First-principles data

formula; symmetry; system; method; remark; result; observed
BaSrTi₂O₆; R3m; -; DFT (PBE); -; "theoretical widest gap near the Fermi level 2.329 eV; theoretical gap between filled and empty levels 2.329 eV"; BaSrTi2O6 (alloy, Pm-3m): band gap = 3.46 eV (film, optical absorption edge)
wurtzite CdTe; P63mc; -; r2SCAN+D4; doubtful: it includes the strain energy of another functional's geometry; formation energy -0.54 eV per atom; CdTe (F-43m): formation enthalpy = -102 kJ/mol, or -0.529 eV/atom (298 K)
Rb₃TlGa₄Se₄Te₄; C222; -; DFT (PBEsol); -; volume 29.6 Å³ per atom; -
BeGa2Ti3; P-3m1; -; MACE-MPA-0 (machine-learned potential); -; highest zone-centre vibration of the computed cell 374.5 cm⁻¹; -
rocksalt ZnO; -; (110)-oriented surface, 9.2 Å thick film; DFT (PBE); -; surface energy 1.36 J/m²; -
PdPtGe; P1; neutral Pt-on-Pd antisite (site 1 of 3), relative to the pure elements, supercell of 27 atoms; DFT (PBEsol); -; formation energy 0.38 eV; -
TiSi; Cmmm; (100)-oriented surface, 9.0 Å thick film; MACE-MPA-0 (machine-learned potential); -; surface energy 1.80 J/m²; -
PdNiSi; P31m; -; DFT-LDA; -; "lattice constant a 6.002 Å; lattice constant c 3.459 Å"; -
BaMn2Sb2; I4/mmm; neutral H interstitial, 25-atom cell; r2SCAN meta-GGA; -; largest shift of a host atom 0.233 Å; -
InGaPAs; I2₁2₁2₁; neutral As vacancy, 32-atom supercell; DFT (PBEsol); -; "mean outward shift of the defect site's first shell of neighbours -0.226 Å; largest shift of a host atom 0.453 Å"; -
Zn2STe; R3m; (11-20) surface, 6.1 Å film; DFT (PBE); -; ionization energy 5.48 eV; -
scheelite-type CaSeO₄; -; -; DFT (PBE); -; formation energy -1.64 eV per atom; CaSeO4 (phase not stated): formation enthalpy = -1120 kJ/mol
In2Bi; P63/mmc; -; DFT (PBE); doubtful: the k-mesh, or the interpolation on it, may be too coarse; volume 29.8 Å³ per atom; -
NaCdSb; Pnma; neutral Cd-on-Na antisite, relative to the pure elements, supercell of 24 atoms; r2SCAN+SOC; doubtful: it includes the strain energy of another functional's geometry; formation energy 1.76 eV; -
RbKAl₂F₈; Cmmm; -; PET-MAD-S 1.6 (machine-learned potential); -; volume 13.4 Å³ per atom; -
VTaC₂; P4/mmm; (110)-oriented surface, 4.3 Å thick film; DFT (PBE); -; theoretical band gap 0.00 eV; -
PbSO3; Pnma; (001) surface, 13.5 Å film; DFT (PBEsol); -; ionization energy 6.08 eV; -
zincblende SiC; -; (110)-oriented surface, 4.6 Å thick hydrogen-passivated film; r2SCAN meta-GGA; doubtful: it includes the strain energy of another functional's geometry; surface energy relative to the bulk and H2 molecules -0.033 J/m²; -
SnSi3; P-4m2; Al substituting for Sn, 1 in 8; r2SCAN meta-GGA; -; substitution energy 0.12 eV; -
Ti₂RuCu; P4/mmm; -; rev-vdW-DF2; doubtful: it includes the strain energy of another functional's geometry; formation energy -0.39 eV per atom; -
TaC; P6₃mc; (112̄0)-oriented surface, 8.6 Å thick film; DFT (PBE); -; work function 4.32 eV; TaC (Fm-3m): work function = 3.93 eV (298 K)
ZrGe; Pnma; (100) surface, 14.2 Å film; SevenNet-0 (machine-learned potential); -; surface energy 1.78 J/m²; -
Ta; Im3̄m; -; DFT (PBE); -; "density of states within about 0.4 eV of the Fermi level 1.309 states/eV per atom; Drude plasma energy (mean over directions) 8.722 eV; resistivity times mean free path, ρλ (mean over directions) 4.288 10⁻¹⁶ Ω m²"; plasma energy = 7.2 eV (295 K, Drude fit)
GaAsP2Se6; R3; sheet, 4 layers; r2SCAN+rVV10; doubtful; electron affinity 4.41 eV; -
Ni₂Cu₃; C2/m; -; DFT (PBEsol); -; shortest distance between two atoms 2.439 Å; -
AlN; -; (101̄0)-oriented slab, thickness ≈ 8 Å, B substituted for the outermost Al; DFT (PBE); -; ionization energy 6.45 eV; -
SiAsPO7; P21; -; DFT (PBE); -; volume 10.4 Å³ per atom; -
MgO; -; (110)-oriented slab, thickness ≈ 8 Å, Ni substituted for the outermost Mg; DFT-LDA; -; "mean distance to the nearest neighbour 1.849 Å; height between the outermost atoms 6.148 Å; distance from a replaced site to the nearest atom of the rest of the film 1.738 Å"; -
PdTeSe; P3m1; (112̄0)-oriented surface, 3.9 Å thick film; r2SCAN meta-GGA; -; surface energy 0.39 J/m²; -
Sb₂O₂BrI; P4mm; two-dimensional (2D) nanosheet, 1-layer; PBE+D3(BJ); -; cleavage energy 0.31 J/m²; -
ordered Zn₀.₅Cd₀.₅Te; P4̄m2; -; PET-OMat-S (machine-learned potential); -; elastic Debye temperature 183.8 K; -
Ni₃Al₄; C2/m; -; vdW-DF2; -; theoretical band gap 0.00 eV; -